Crystal  Space group  Case  Method  Remark  Result  experiment
Ga4AlSbAs4  R3m  -  DFT-PBEsol  -  atomic volume 23.9 A^3/atom  -
A15 Cr3Pt  Pm-3n  started as Pm-3n  PET-OMat-S (machine-learned potential)  -  atomic volume 13.5 A^3/atom  volume 13.03 Å³/atom (diffraction)
Sb2SeTe2  -  sheet, -0.5% biaxial strain in its plane  PET-OMat-S (machine-learned potential)  without LO-TO splitting  ω_max(Γ) 177 cm⁻¹  -
orthorhombic Ru₃Pt  Pmm2, No. 25  +1.6% uniaxial deformation along [010]  DFT (r2SCAN)  -  electronic DOS in a window of about ±0.2 eV centered on the Fermi energy 1.085 states/eV per atom; mean carrier speed at the Fermi energy 3.934 10⁵ m/s; strain energy per atom 4.841 meV atom⁻¹; uniaxial stress σ (positive in tension) 7.195 GPa  -
monoclinic Zn₂SiGeN₄  Pc, No. 7  +2% isotropic strain within the (001) plane  MACE-MPA-0 (machine-learned potential)  -  strain energy per atom 9.609 meV atom⁻¹; average of the two in-plane principal stresses (tension taken as positive) 6.775 GPa  -
tetragonal TiNiSi₂  P4/mmm, No. 123  -1.5% isotropic strain within the (110) plane  DFT-PBE  -  electronic DOS in a window of about ±0.2 eV centered on the Fermi energy 0.462 states/eV per atom; mean carrier speed at the Fermi energy 4.152 10⁵ m/s  -
hexagonal CaMg₄Mn  P-6m2, No. 187  -  revPBE  -  calculated electronic band gap 0.00 eV  -
orthorhombic BaMn₄B  Pnma, No. 62  -  DFT-PBE  -  total magnetic moment per atom 1.95 μB per atom  -
trigonal SiC  P-3m1, No. 164  -  DFT-PBE  -  electronic DOS in a window of about ±0.4 eV centered on the Fermi energy 0.196 states/eV per atom  -
tetragonal CdZn₅O₆  P-4m2, No. 115  -  DFT-PBE  -  atomic volume 13.1 A^3/atom  -
tetragonal Pb₂TiMnO₆  P4/mmm, No. 123  -  DFT (LDA)  -  atomic volume 11.3 A^3/atom  -
CdNi2Cl6  -  sheet  PET-OMat-S (machine-learned potential)  -  formation energy -0.95 eV per atom  -